Calculated properties

At the SevenNet-l3i5 (machine-learned potential) level, double perovskite Ba₂CdWO₆ shows a bulk modulus B_0 of 117 GPa.
At the optB88-vdW+U level, C₁₄H₂₂CuN₄ (P1̄, #2) (at 1 GPa) (remark: doubtful) shows a m_e* of 4.54 mₑ.
At the PBEsol+DMFT level, NiGaSe₂ (Pmm2, #25) shows a largest local d moment surviving at long times in the paramagnet of 0.891 μ_B and a largest unscreened (instantaneous) d-shell local moment of 1.036 μ_B.
At the DFT (PBEsol) level, Cs2KWBrCl5 (I4mm) shows an electronic density of states near the Fermi level (within about 0.2 eV) of 1.298 states/eV per atom.
According to MACE-MPA-0 (machine-learned potential), CrCo5 (Cmmm) (remark: without LO-TO splitting) has a highest phonon wavenumber at q = 0 (without LO–TO splitting) of 226 cm^-1.
At the HSE06+D3(BJ) level, C₂₂H₁₀Cl₄N₂ (P1̄, #2) (at 1 GPa) shows a computed E_g of 2.03 eV.
According to DFT (PBEsol), TiTaO₄ (I4̄m2, #119) (biaxially strained by +1.6% in the (001) plane) has a volume of 12.3 Å³ per atom.
At the rVV10 level, NOBr (Pnma, #62) (remark: doubtful) shows a cell length b of 3.704 Å and a mean first-shell distance ⟨R⟩ for the Br site of 2.633 Å.
At the SCAN level, KSnAs (P6₃mc, #186) (biaxially strained by +2% in the (101̄0) plane) shows a m_e* of 0.10 mₑ.
According to DFT (r2SCAN), TaNiGa (P6̄2m, #189) has a formation energy of -0.35 eV per atom.
At the HSE06+D3(BJ) level, C₈H₅ClN₄ (P1̄, #2) shows a computed smallest direct gap of 3.968 eV.
According to DFT (PBEsol), NaLi2Rh3O6 (R-3) has a formation energy of -1.17 eV per atom.
Experiment gives C2H12B2N2 (P21/c) a volume of 7.55 Å³/atom (100 K, diffraction). According to PET-MAD-S 1.6+D3(BJ) (machine-learned potential), C₂H₁₂B₂N₂ (P2₁/c, #14) has a volume of 7.3 Å³ per atom.
At the hybrid DFT (HSE06) level, C₄H₁₂F₄O₂Se₂Pb₂ (P1̄, #2) (at 4.5 GPa) shows a computed smallest direct gap of 5.176 eV and a harmonic average of the effective mass of holes over crystal directions of 3.422 mₑ.
At the hybrid DFT (HSE06) level, AlIr₂Cu₂₁ (P2/m, #10) shows a formation energy of -0.02 eV per atom.
Measurements on Co0.75Mn0.25 (alloy, Fm-3m) find a saturation moment per atom of 0.5 μB (magnetisation). According to DFT-LDA, MnCo₃ (P4/mmm, #123) has a magnetic moment per atom of 1.81 μB per atom.
At the DFT (PBEsol) level, GaBP₂ (P3m1, #156) (biaxially strained by -0.8% in the (112̄0) plane) shows an E_strain of 1.458 meV per atom and a direction-averaged in-plane stress σ_ip (positive for tension) of -1.991 GPa.
According to SevenNet-l3i5 (machine-learned potential), FePd₄Ni₄ (C2/m, #12) (biaxially strained by -2% in the (100) plane) has a volume of 12.8 Å³ per atom.
At the AM05 level, VBiO3 (Pm-3m) (remark: not the ground state; doubtful) shows a volume of 11.4 Å³ per atom.
At the DFT-LDA level, rock-salt YN (Fm-3m) (-0.75% uniaxial strain along [001]) shows an E_strain of 0.845 meV per atom and an axial stress under uniaxial loading (tensile positive) of -2.637 GPa.
In experiments on unstrained InSe (P63/mmc), the highest zone-centre phonon is 227 cm⁻¹ (micro-Raman at room temperature). According to PET-MAD-S 1.6+D3(BJ) (machine-learned potential), beta-InSe (+2% [0001] uniaxial strain, lateral dimensions fixed) (remark: without LO-TO splitting) has a highest phonon wavenumber at q = 0 (without LO–TO splitting) of 232 cm^-1.
At the MS-B86bl level, ScFe₅ (P6/mmm, #191) (sheared by +4.5% between the [11̄00] and [112̄0] axes) shows a computed E_g of 0.00 eV.
At the hybrid DFT (HSE06) level, CuAuNiSn₂ (P3m1, #156) shows a volume of 17.6 Å³ per atom.
According to r2SCAN+rVV10, WSeTe (P3m1, #156) has a volume of 23.4 Å³ per atom.
At the hybrid DFT (HSE06) level, KInBr₃ (R3, #146) shows a formation energy of -1.34 eV per atom.
Experiment gives unstrained VMnFeGa (alloy, disordered L2_1-type Heusler, Fe/Mn mixed 50:50, Fm-3m) a saturation moment per atom of 0.23 μB (5 K, isothermal magnetization). At the MS-B86bl level, VMnFeGa (F4̄3m, #216) (+3.6% [111] uniaxial strain, lateral dimensions fixed) (remark: doubtful) shows a magnetic moment per atom of 0.25 μB per atom.
According to DFT (r2SCAN), Pd₇Sn₃ (C2/m, #12) (biaxially strained by +2% in the (001) plane) has a computed E_g of 0.00 eV.
According to r2SCAN+D3(BJ), C₂N₂S (Pbca, #61) has a computed E_g of 3.95 eV.
At the PET-OMAD-S (machine-learned potential) level, Bi₄SnTe₄ (C2/m, #12) (remark: without LO-TO splitting) shows a highest phonon wavenumber at q = 0 (without LO–TO splitting) of 121 cm^-1.
At the DFT (r2SCAN) level, HfCoSn (P6̄2m, #189) shows a calculated density of 11.60 g/cc, a ⟨d_NN⟩ of 2.662 Å, an a of 7.066 Å, a length of lattice vector c of 3.536 Å and an average Hf-site bond length (11 nearest neighbors) of 2.917 Å.
According to vdW-DF-C09, NiAgB₂Cl₈ (P3̄m1, #164) has a magnetic moment per atom of 0.08 μB per atom.
When CdSiP2 (I-42d) is measured, the hole mass is 0.7 m_e (chalcopyrite). According to DFT-LDA, CdSiP₂ (I4̄2d, #122) has a harmonic average of the effective mass of holes over crystal directions of 0.257 mₑ.